{"formula": "Ba3SbN", "sg": "Pnma", "xc": "r²SCAN", "volume [Å³/atom]": 33.5}
{"formula": "perovskite KZnF3", "sg": "Pm-3m", "lab value": "volume = 13.29 Å³/atom (diffraction)", "xc": "r²SCAN+rVV10", "volume [Å³/atom]": 13.1}
{"formula": "Ta3MoS8", "sg": "P6_3/mmc", "xc": "r²SCAN+rVV10", "volume [Å³/atom]": 19.1}
{"formula": "η-MgZn2", "sg": "P63/mmc", "lab value": "volume = 16.23 Å³/atom (diffraction)", "xc": "r²SCAN+rVV10", "volume [Å³/atom]": 15.8}
{"formula": "W23Rh48P", "sg": "Pm", "case": "no spin", "xc": "r²SCAN", "volume [Å³/atom]": 14.2}
{"formula": "HfNiAl", "sg": "P-62m", "xc": "r²SCAN+rVV10", "volume [Å³/atom]": 15.3}
{"formula": "Tl2Hg5Te8", "sg": "I-4m2", "xc": "r²SCAN+rVV10", "volume [Å³/atom]": 35.4}
{"formula": "MnNb2Te6", "sg": "C2/m", "xc": "r²SCAN+rVV10", "volume [Å³/atom]": 26.7}
{"formula": "Rh7Ir3", "sg": "C2/m", "xc": "r²SCAN", "volume [Å³/atom]": 13.8}
{"formula": "α-Sr2GeN2", "case": "no spin", "lab value": "Sr2GeN2 (P42/mbc): volume = 18.74 Å³/atom (diffraction)", "xc": "r²SCAN", "volume [Å³/atom]": 18.6}
{"formula": "Sn2Te2Se", "sg": "R-3m", "xc": "optB86b-vdW", "volume [Å³/atom]": 29.6}
{"formula": "3R-NbSe2", "sg": "R3m", "lab value": "volume = 21.62 Å³/atom (diffraction)", "xc": "rev-vdW-DF2", "volume [Å³/atom]": 21.8}
{"formula": "CrZr27Te26", "sg": "Amm2", "xc": "r²SCAN", "volume [Å³/atom]": 24.2}
{"formula": "Nb3Se3S", "sg": "P6_3/m", "xc": "r²SCAN+rVV10", "volume [Å³/atom]": 20.7}
{"formula": "Hg7Cd24PtTe32", "sg": "Cmm2", "xc": "r²SCAN+rVV10", "volume [Å³/atom]": 34.4}
{"formula": "TaPd2Cu", "sg": "Pmmn", "xc": "r²SCAN", "volume [Å³/atom]": 14.5}
{"formula": "Be2Si2As3P", "sg": "C2", "xc": "HSE06", "volume [Å³/atom]": 18.2}
{"formula": "Ba2GdCu2CoO7", "sg": "Pmmm", "xc": "r²SCAN+U", "volume [Å³/atom]": 13.5}
{"formula": "RbCuSe4", "sg": "P212121", "xc": "r²SCAN+rVV10", "volume [Å³/atom]": 26.5}
{"formula": "KLuTe2", "sg": "R-3m", "xc": "r²SCAN+rVV10", "volume [Å³/atom]": 33.7}
{"formula": "WO2F2", "sg": "Pmc2_1", "xc": "HSE06+D3", "volume [Å³/atom]": 18.9}
{"formula": "columbite CaNb2O6", "lab value": "volume = 12.41 Å³/atom (diffraction)", "xc": "r²SCAN+rVV10", "volume [Å³/atom]": 12.4}
{"formula": "GdCuGa2", "sg": "Cmcm", "xc": "r²SCAN", "volume [Å³/atom]": 17.9}
{"formula": "Li2ZnSnS4", "sg": "I-4", "xc": "r²SCAN", "volume [Å³/atom]": 21.3}